Within DFT-PBEsol, MgHf<sub>4</sub>Co<sub>5</sub> in P4/mmm, no. 123 is found to have a formation enthalpy of -0.34 eV atom⁻¹.
K2PtF6 in P-3m1 was studied in rev-vdW-DF2, where its formation enthalpy equals -2.23 eV atom⁻¹. As measured, it has a formation enthalpy of -2055 kJ/mol (at 298 K, by solution calorimetry).
Cu<sub>2</sub>HPSe<sub>4</sub> in P1, no. 1 was studied in PBEsol+D3(BJ), where its theoretical VBM–CBM gap equals 0.48 eV.
Ir3Pt9Al4 in Amm2 was studied in DFT-r2SCAN, where its DOS within ~0.4 eV of E<sub>F</sub> equals 0.597 states/eV per atom.
HgGaF5 in Immm was studied in DFT-r2SCAN, where its formation enthalpy equals -2.31 eV atom⁻¹.
Cd<sub>4</sub>Ag<sub>4</sub>Bi<sub>3</sub>Sb in I4mm, no. 107 (lattice parameters set to Mg<sub>4</sub>Ag<sub>4</sub>Bi<sub>3</sub>Sb values) was studied in DFT-PBEsol, where its DOS within ~0.4 eV of E<sub>F</sub> equals 0.334 states/eV per atom, its VRH shear modulus G equals 8.89 GPa, its E<sub>Hill</sub> equals 25.60 GPa, its elastic stiffness constant C<sub>11</sub> equals 80.13 GPa, its elastic stiffness constant C<sub>12</sub> equals 58.81 GPa and its elastic stiffness constant C<sub>13</sub> equals 68.90 GPa.
Within DFT-HSE06, CsRbAg<sub>6</sub>Te<sub>4</sub> in C2/m, no. 12 (uniaxially strained by -1.6% along [001]) is found to have an electron effective mass m* of 0.72 mₑ.
Within AM05, TaCoNiAl<sub>5</sub> in Pmm2, no. 25 is found to have a formation enthalpy of -0.34 eV atom⁻¹.
Within r2SCAN+SOC, PdPt3In4 in Im-3m (+1.5% uniaxial strain along [110]) is found to have a DOS within ~0.2 eV of E<sub>F</sub> of 0.327 states/eV per atom.
Within HSEsol, FeCo<sub>10</sub>Ni in Pmm2, no. 25 (at a pressure of 10 GPa) is found to have a DOS within ~0.4 eV of E<sub>F</sub> of 0.310 states/eV per atom, a spin polarisation in the vicinity of the Fermi level of -37.02 % and a maximum atom-resolved spin moment of 3.070 Bohr magnetons.
Within DFT-PBEsol, Ni<sub>4</sub>In<sub>3</sub>Sn<sub>2</sub>Sb in P3m1, no. 156 is found to have a formation enthalpy of -0.20 eV atom⁻¹.
PdIr<sub>2</sub>Si<sub>2</sub> in P-3m1, no. 164 was studied in DFT-HSE06, where its V/N equals 14.3 Å^3/atom.
BaGe<sub>6</sub> in Cmcm, no. 63 was studied in DFT-r2SCAN, where its formation enthalpy equals -0.18 eV atom⁻¹.
Within PET-OMAD-S+D3(BJ) (machine-learned potential), Ca<sub>2</sub>WSeO<sub>8</sub> in P2/c, no. 13 (uniaxially strained by +2.25% along [100]) is found to have a V/N of 12.3 Å^3/atom.
Pt8Al in I4/mmm (-1% uniaxial strain along [001]) was studied in OFR2, where its V/N equals 14.9 Å^3/atom.
Within PET-OMAD-S (machine-learned potential), Zr<sub>6</sub>GeSi in P-6m2, no. 187 is found to have a lowest ω<sub>opt</sub>(Γ) (< 0 if imaginary) of 60.48 1/cm.
SrOsF<sub>6</sub> in R-3, no. 148 was studied in DFT-PBEsol, where its lowest ω<sub>opt</sub>(Γ) (< 0 if imaginary) equals 75.69 1/cm.
SrTiV<sub>2</sub>O<sub>8</sub> in P-3m1, no. 164 ((11-20) biaxial strain, ε = +1.2%) was studied in GLLB-SC, where its theoretical direct gap E<sub>g</sub>,dir equals 4.205 eV.
chromium sulfide chloride in P3m1, no. 156 (at a pressure of 4 GPa) was studied in DFT (LDA), where its V/N equals 16.6 Å^3/atom.
C<sub>28</sub>H<sub>20</sub>N<sub>2</sub>O<sub>4</sub> in C2/c, no. 15 (at a pressure of 3 GPa) was studied in mTASK, where its theoretical direct gap E<sub>g</sub>,dir equals 1.595 eV.
NaLaIn₂Cl₆ in R3 was studied in DFT-PBEsol, where its formation enthalpy equals -1.63 eV atom⁻¹.
Ir<sub>4</sub>NiCu in P3m1, no. 156 was studied in DFT-PBEsol, where its V/N equals 13.3 Å^3/atom.
Mg<sub>2</sub>CdZnS<sub>4</sub> in P3m1, no. 156 (ordered P3m1 structure with 10% unlike-atom pairs) was studied in DFT-PBEsol, where its V/N equals 22.2 Å^3/atom.
Within GLLB-SC, carbon diselenide in Pa-3, no. 205 is found to have an electron effective mass m* of 1.84 mₑ.